At the DFT-LDA level, AlF3 [Pm-3m] (+2% biaxial strain in the (001) plane, other dimensions held) (remark: doubtful) shows a reciprocal of the direction-averaged inverse hole effective mass of 2.254 m₀.
According to SCAN, ordered Sc$_{0.75}$In$_{0.25}$N [P2$_{1}$/m, monoclinic] (uniaxial strain ∥ [100]: +0.75%) has a reciprocal of the direction-averaged inverse hole effective mass of 0.559 m₀.
At the LDA (VWN) level, CaSnTi2O6 [P4/mmm] shows a reciprocal of the direction-averaged inverse hole effective mass of 0.810 m₀.
According to GGA-PBEsol, LiGaO2 [Pna21] (-1% uniaxial strain along [010]) has a reciprocal of the direction-averaged inverse hole effective mass of 1.058 m₀, a strain energy per atom of 0.432 meV per atom and a uniaxial normal stress (compression negative) of -1.056 GPa.
At the GGA-PBEsol level, rock-salt MgO (uniaxial strain ∥ [111]: +2%) shows a reciprocal of the direction-averaged inverse hole effective mass of 0.848 m₀, a strain energy per atom of 3.706 meV per atom and a uniaxial normal stress (compression negative) of 6.697 GPa.
According to GGA-PBEsol, scheelite ZrGeO$_{4}$ (uniaxial strain ∥ [001]: +2.25%) (remark: doubtful) has a reciprocal of the direction-averaged inverse hole effective mass of 1.481 m₀.
At the PBE+D3(BJ) level, ordered WS$_{0.5}$Se$_{1.5}$ [P3m1, trigonal] (uniaxial strain ∥ [1-100]: -1.5%) shows a reciprocal of the direction-averaged inverse hole effective mass of 0.817 m₀, a strain energy per atom of 2.923 meV per atom and a uniaxial normal stress (compression negative) of -3.211 GPa.
At the WC level, a two-dimensional crystal of GeSe (uniaxial strain of +2.4% parallel to the shortest primitive vector, no Poisson relaxation) shows a reciprocal of the direction-averaged inverse hole effective mass of 0.147 m₀.
At the GGA-PBE level, Hg2Zn3S4Se [Imm2] (+4.5% shear strain between [100] and [010]) shows a reciprocal of the direction-averaged inverse hole effective mass of 0.147 m₀, a strain energy per atom of 2.098 meV per atom and a τ$_{shear}$ of 0.635 GPa.
At the GGA-PBEsol level, Sc4In2GaAlN8 [Cm] (+4.5% uniaxial strain along [010], other dimensions held) shows a reciprocal of the direction-averaged inverse hole effective mass of 0.566 m₀, a strain energy per atom of 24.94 meV per atom and a uniaxial normal stress (compression negative) of 15.65 GPa.
According to GGA-PBEsol, YF$_{3}$ [Pm-3m, cubic] (remark: doubtful) has a reciprocal of the direction-averaged inverse hole effective mass of 4.249 m₀.
At the revTPSS level, Li$_{2}$ZrTeO$_{6}$ [R3, rhombohedral] shows a reciprocal of the direction-averaged inverse hole effective mass of 2.576 m₀.
According to r²SCAN, CuCrS$_{2}$ [R-3m, rhombohedral] has a reciprocal of the direction-averaged inverse hole effective mass of 0.590 m₀ and a largest local spin magnetic moment μ$_{spin}$ of 2.806 μB. When CuCrS2 (R3m) is measured, the ordered moment is 2.37 μB (for Cr, by neutron diffraction).
According to GGA-PBE, Pb$_{3}$Hf$_{2}$SnO$_{9}$ [P4mm, tetragonal] has a reciprocal of the direction-averaged inverse hole effective mass of 0.708 m₀.
According to PBEsol+D3, RbCuH2O2 [C2] (remark: doubtful) has a reciprocal of the direction-averaged inverse hole effective mass of 7.133 m₀.
According to GGA-PBE, beta-Zn$_{2}$V$_{2}$O$_{7}$ (at 12 GPa) has a reciprocal of the direction-averaged inverse hole effective mass of 2.371 m₀.
According to r²SCAN, ordered Sn$_{0.2}$Ge$_{0.8}$Se$_{0.2}$Te$_{0.8}$ [Cm, monoclinic] (under biaxial strain of +2% in the (010) plane) has a reciprocal of the direction-averaged inverse hole effective mass of 0.216 m₀, a strain energy per atom of 4.151 meV per atom and an average of the two in-plane principal stresses (tension taken as positive) of 1.214 GPa.
According to r²SCAN+D3(BJ), ordered Cd$_{0.5}$Zn$_{0.5}$SnO$_{2}$ [Imm2, orthorhombic] (at 6 GPa) has a reciprocal of the direction-averaged inverse hole effective mass of 0.356 m₀.
At the PBE+D3(BJ) level, S [P3$_{2}$21, trigonal] shows a reciprocal of the direction-averaged inverse hole effective mass of 0.812 m₀.
According to r²SCAN+rVV10, SrSnBr4 [P4/nmm] (at 4 GPa) has a reciprocal of the direction-averaged inverse hole effective mass of 0.826 m₀.
According to PBE+D4, tridymite-type AlPO$_{4}$ [P6$_{3}$mc, hexagonal] (ε$_{biax}$ = +2.4% in the (0001) plane, all other strains zero) (remark: doubtful) has a reciprocal of the direction-averaged inverse hole effective mass of 1.780 m₀.
According to AM05, ZrO2 [P42/nmc] (+4.5% shear strain between [001] and [100]) (remark: doubtful) has a reciprocal of the direction-averaged inverse hole effective mass of 1.645 m₀.
According to r²SCAN, YSc3Ga2N6 [P3m1] has a reciprocal of the direction-averaged inverse hole effective mass of 0.529 m₀.
At the mBJ level, AgAlSSe [Cc, monoclinic] shows a reciprocal of the direction-averaged inverse hole effective mass of 0.879 m₀.
According to DFT-LDA, BiCuSeO [P4/nmm, tetragonal] (under biaxial strain of -2% in the (110) plane) (remark: doubtful: the gap is so narrow that the bands may be inverted) has a reciprocal of the direction-averaged inverse hole effective mass of 0.391 m₀. Measurements on BiCuSeO (P4/nmm) find a hole mass of 0.8 m_e (polycrystal, 298 K, density-of-states, undoped, single parabolic band analysis with acoustic phonon scattering, Seebeck and carrier concentration).
According to GLLB-SC, Cd3Zn3S5Se [P3m1] has a reciprocal of the direction-averaged inverse hole effective mass of 0.438 m₀.
At the r²SCAN+SOC level, ordered W$_{0.25}$Mo$_{0.75}$O$_{3}$ [Pm, monoclinic] shows a reciprocal of the direction-averaged inverse hole effective mass of 1.749 m₀.
According to GGA-PBEsol, ordered Mg$_{0.5}$Zn$_{0.5}$O [P3m1, trigonal] (uniaxial strain ∥ [0001]: -1%) has a reciprocal of the direction-averaged inverse hole effective mass of 0.948 m₀, a strain energy per atom of 0.438 meV per atom and a uniaxial normal stress (compression negative) of -1.046 GPa.
At the rev-vdW-DF2 level, InGa$_{4}$YN$_{6}$ [P3m1, trigonal] shows a reciprocal of the direction-averaged inverse hole effective mass of 0.579 m₀.
According to r²SCAN, ZrCl$_{4}$ [P2/c, monoclinic] (uniaxial strain ∥ [010]: -3%) (remark: doubtful) has a reciprocal of the direction-averaged inverse hole effective mass of 1.753 m₀.
According to r²SCAN, LuScAlN$_{3}$ [Imm2, orthorhombic] has a reciprocal of the direction-averaged inverse hole effective mass of 0.413 m₀.
At the r²SCAN level, ScGa2AlO6 [R3] (remark: doubtful) shows a reciprocal of the direction-averaged inverse hole effective mass of 2.284 m₀.